Simulation summary

DFT-HSE06 gives In6Al2Sb5As3 (Cm) a theoretical bandgap energy of 0.5 eV.
DD-RSH-CAM predicts that In2GaAlP4 (Cm) has a theoretical bandgap energy of 2.2 eV. In experiments on Al0.25Ga0.25In0.5P (alloy, F-43m), the band gap is 2.25 eV (disordered alloy, at direct-indirect crossover composition).
LDA (VWN) predicts that BaAu2Sb2 (P21/m) has a theoretical bandgap energy of 0.0 eV.
DFT-HSE06 predicts that LaPdIn2Si (Imm2) has a theoretical bandgap energy of 0.0 eV.
PBE0 gives Ge5C3 (I-42m) (on the lattice of Si5C3) a theoretical bandgap energy of 1.6 eV.
LAK predicts that AuPd (I41/amd) has a theoretical bandgap energy of 0.0 eV.
WC predicts that AgCd2InS4 (I-42m) has a theoretical bandgap energy of 0.6 eV.
HSE06+D3(BJ) predicts that SnPt2S4Se2 (P3m1) (+1.5% uniaxial strain along [1-100]) has a theoretical bandgap energy of 0.7 eV.
DD-RSH-CAM predicts that AgCNS (Pnnm) (-0.75% biaxial strain in the (001) plane) has a theoretical bandgap energy of 5.0 eV. When AgCNS (C2/c) is measured, the band gap is 3.4 eV (powder, nanostructure, diffuse reflectance).
DFT-HSE06 gives CuTaAl6 (P4/mmm) a theoretical bandgap energy of 0.0 eV.
DD-r2SCANH gives GeSiO4 (Cc) a theoretical bandgap energy of 9.4 eV.
optB88-vdW predicts that RbNa2CuS2 (I4/mmm) has a theoretical bandgap energy of 1.9 eV.